Ti3STe5 [P3m1, No. 156] was studied in rev-vdW-DF2, where its atomic volume equals 25 Å³/atom.
Ti4CoCu3 [I4mm, No. 107] (-1.6% biaxial strain in the (001) plane) was studied in EAM (force field), where its atomic volume equals 15 Å³/atom.
Ba3SiS4O [R3m] (at 1.5 GPa) was studied in hybrid DFT (HSE06), where its atomic volume equals 27 Å³/atom.
Within DFT-PBEsol, K5CuO2Te [P4/mmm, No. 123] is found to have an atomic volume of 28 Å³/atom.
Ga3Sc2In2N7 [I4/mmm] was studied in PET-OMat-S (machine-learned potential), where its atomic volume equals 11 Å³/atom.
Within CHGNet 0.3.0 (machine-learned potential), Pb2MnWO6 [P21/c] (remark: not the ground state) is found to have an atomic volume of 14 Å³/atom.
Within SevenNet-0 (machine-learned potential), Ba2CuH6 [I4/mmm, No. 139] is found to have an atomic volume of 14 Å³/atom.
MgSc2Fe [P4/mmm, No. 123] was studied in HSE12s, where its atomic volume equals 19 Å³/atom.
Within DFT-PBEsol, CaCu2Se2 [P-3m1] is found to have an atomic volume of 19 Å³/atom.
Within DFT (r2SCAN), Ni2Co7 [Immm, No. 71] is found to have an atomic volume of 11 Å³/atom.
La2LiAuIn4 [Amm2, No. 38] was studied in DFT (r2SCAN), where its atomic volume equals 25 Å³/atom.
Ca2Au4AgSn3 [P-4m2] was studied in DFT (r2SCAN), where its atomic volume equals 24 Å³/atom.
Pd5AuCu8 [Amm2] was studied in DFT-PBEsol (remark: doubtful: it relaxed to a cell whose proportions differ from the given one's by over 8%), where its atomic volume equals 13 Å³/atom.
CaCoS2O8 [C2/m] was studied in MACE-MPA-0 (machine-learned potential), where its atomic volume equals 13 Å³/atom.
Co3NiAl2 [Cm] was studied in DFT (r2SCAN), where its atomic volume equals 12 Å³/atom.
Ca3Al3Si2TaO14 [P321] was studied in DFT-PBEsol, where its atomic volume equals 12 Å³/atom.
Within DFT (LDA), Sc3CuO [P4/mbm, No. 127] is found to have an atomic volume of 15 Å³/atom.
Ba2ScBiHf2O9 [Cmmm, No. 65] was studied in DFT-PBEsol, where its atomic volume equals 14 Å³/atom.
Within DFT (LDA), ZrV2 [P6/mmm, No. 191] is found to have an atomic volume of 16 Å³/atom. Experiment gives ZrV2 (Fd-3m) a volume of 17.09 Å³/atom (diffraction).
Co3Ni7 [C2/m, No. 12] was studied in DFT-PBEsol, where its atomic volume equals 10 Å³/atom.
Sc2Rh4ZnAl [P4/mmm, No. 123] was studied in DFT (r2SCAN), where its atomic volume equals 15 Å³/atom.
Within MACE-MPA-0 (machine-learned potential), Ag2Mn2TiSe6 [P-31m, No. 162] is found to have an atomic volume of 21 Å³/atom.
C18H10Cl2 [P-1, No. 2] (at 4 GPa) was studied in rVV10, where its atomic volume equals 9 Å³/atom. When C18H10Cl2 (P-1) at ambient pressure is measured, the volume is 10.80 Å³/atom (293 K, diffraction).
Ni3ZnO7 [R-3, No. 148] (+2% biaxial strain in the (0001) plane) was studied in DFT (r2SCAN), where its atomic volume equals 10 Å³/atom.